At the TM level, La3Pd4Pb4 (space group Immm) (remark: doubtful: it includes the strain energy of another functional's geometry) shows a ΔEf of -0.56 eV per atom.
Experiment gives unstrained SiO2 (P3221) a volume of 12.56 Å³/atom (diffraction). According to r2SCAN meta-GGA, SiO2 (space group P6322) (-0.8% uniaxial strain along [11-20]) has a V/N of 15.6 Å^3/atom.
According to PET-MAD-S 1.6 (machine-learned potential), Hf5Au (space group C2/m) has a K0 of 101 GPa.
At the WC level, Ba2TiSnO6 (space group P4/mmm) (+5.4% shear strain between [001] and [110]) (remark: doubtful) shows a directional harmonic mean hole mass ⟨1/mh*⟩⁻¹ of 1.096 m₀.
At the GGA-PBEsol level, LiNbS3 (space group R-3) (remark: doubtful) shows a static εr of 48.3.
At the HSE06 hybrid DFT level, Ti2GaC (space group R3m) (remark: without LO-TO splitting) shows a top zone-centre optical mode of 673 cm^-1.
At the DFT-LDA level, WNb2Ge2Si4 (space group C2/m) (+1% uniaxial strain along [001]) shows a theoretical bandgap of 0.00 eV.
Experimentally, YFe2 (Fd-3m) has an ordered moment of 1.77 μB (MgCu2 type, for Fe). At the MS-B86bl level, YFe2 (space group Fd-3m) shows a mean density of states in a window of roughly ±0.2 eV centred on EF of 0.996 states/eV per atom, a spin polarization near EF of -61.06 % and a largest atomic spin magnetic moment of 2.312 μ_B.